DFT-LDA predicts that Ni2Si (space group P63/mmc) (on the lattice of Ni2Ge) has a magnetization M of 0.00 μ_B/atom.
DFT (r2SCAN) predicts that monoclinic yttrium cobalt niobium oxide YCoNb2O8 (space group P2/c) has a magnetization M of 0.00 μ_B/atom.
In the lab, GdN (Fm-3m) at ambient pressure shows a saturation moment per atom of 3.5 μB. WC gives NaCl-type GdN (at 12 GPa) a magnetization M of 3.49 μ_B/atom.
LDA (VWN) gives fluorite-type TbH2 (remark: not the ground state) a magnetization M of 1.96 μ_B/atom.
DFT (PBE) predicts that orthorhombic lutetium iron germanide LuFe4Ge2 (space group Pnnm) has a magnetization M of 1.15 μ_B/atom.
LAK gives orthorhombic MnSO4 (space group Cmcm) (+1.5% biaxial strain in the (100) plane) a magnetization M of 0.83 μ_B/atom.
Experimentally, unstrained Fe0.5Ni0.5 (alloy, Fm-3m) has a saturation moment per atom of 1.56 μB (single crystal, 300 K, disordered, volume magnetization). DFT (PBE) predicts that NiFe (space group R-3m) (+0.5% biaxial strain in the (0001) plane) has a magnetization M of 1.63 μ_B/atom.
DFT (r2SCAN) predicts that B2 MnZn (+1.6% biaxial strain in the (001) plane, other dimensions held) has a magnetization M of 0.00 μ_B/atom.
PBE+U predicts that tetragonal magnesium titanium manganese oxide Mg2TiMnO6 (space group P4/mmm) (remark: not the ground state) has a magnetization M of 0.31 μ_B/atom.
DFT (r2SCAN) gives monoclinic K4SbNiO5 (space group Cm) a magnetization M of 0.27 μ_B/atom.
DFT (PBE) gives cubic Fe4Co3Ni intermetallic (space group Im-3m) (-2% uniaxial strain along [111]) a magnetization M of 2.10 μ_B/atom.
DFT (PBE) gives orthorhombic ordered Ba0.5Sr0.5RuO3 (space group Imm2) (+1.6% biaxial strain in the (001) plane) a magnetization M of 0.39 μ_B/atom.
LAK gives monoclinic H2MnO2 (space group C2/m) (+2% uniaxial strain along [100], other dimensions held) a magnetization M of 0.00 μ_B/atom.
DFT (PBEsol) predicts that orthorhombic BaCoOSe (space group Cmcm) (+2.4% biaxial strain in the (001) plane, other dimensions held) has a magnetization M of 0.74 μ_B/atom.
DFT (r2SCAN) predicts that orthorhombic PbVOF4 (space group Fdd2) has a magnetization M of 0.14 μ_B/atom.
DFT (PBEsol) predicts that Co2AgPd (space group P2/m) (spins alternating (001) planes) has a magnetization M of 0.01 μ_B/atom.
Measurements on unstrained Y2Mn2O7 (Fd-3m) find a saturation moment per atom of 0.4818 μB (powder, 5 K, magnetization versus field). DFT (PBEsol) gives Y2Mn2O7 (space group Fd-3m) (-1% biaxial strain in the (110) plane) a magnetization M of 0.55 μ_B/atom.
LAK predicts that cubic manganese tungsten silicide MnW2Si (space group Fm-3m) (remark: not the ground state) has a magnetization M of 0.23 μ_B/atom.
DFT (r2SCAN) gives rhombohedral bismuth ruthenium iron oxide BiRuFe2O6 (space group R3) (at 2.5 GPa) (remark: not the ground state) a magnetization M of 0.70 μ_B/atom.
hybrid DFT (HSE06) gives rhombohedral bismuth iron aluminum oxide BiFeAl2O6 (space group R3) (remark: not the ground state) a magnetization M of 0.50 μ_B/atom.
DFT (PBE) gives orthorhombic hafnium titanium vanadium selenide HfTi2VSe8 (space group Pmmm) a magnetization M of 0.09 μ_B/atom.
DFT-LDA gives PtCoNi2B2 (space group Fmm2) (on the lattice of FeCoNi2B2) a magnetization M of 0.10 μ_B/atom.
PBE+U gives CaCuFe4O8 (space group R3m) a magnetization M of 0.64 μ_B/atom.
WC predicts that RuRhAl (space group Pmmm) has a magnetization M of 0.14 μ_B/atom.
rev-vdW-DF2 gives tetragonal Mn2AsCl (space group P4mm) a magnetization M of 0.00 μ_B/atom.
PBE+U gives Pb2MnB2O6 (space group P21/c) a magnetization M of 0.00 μ_B/atom.
PBE+D3(BJ) predicts that monoclinic vanadium platinum selenide VPtSe4 (space group C2/m) (-1.2% biaxial strain in the (100) plane) has a magnetization M of 0.20 μ_B/atom.
DFT-LDA predicts that tetragonal MnFe2Pt9 intermetallic (space group P4/mmm) has a magnetization M of 1.03 μ_B/atom.
DFT (r2SCAN) predicts that orthorhombic iron niobium oxide FeNbO4 (space group Cmmm) (remark: not the ground state) has a magnetization M of 0.83 μ_B/atom.
DFT (PBEsol) predicts that tetragonal CoPtPdNi intermetallic (space group P4mm) has a magnetization M of 0.82 μ_B/atom.
DFT (PBE) gives Y12Co5Bi (space group Immm) a magnetization M of 0.01 μ_B/atom.
DFT (r2SCAN) predicts that monoclinic potassium tantalum chromium oxide K2Ta4Cr2O13 (space group C2/m) has a magnetization M of 0.38 μ_B/atom.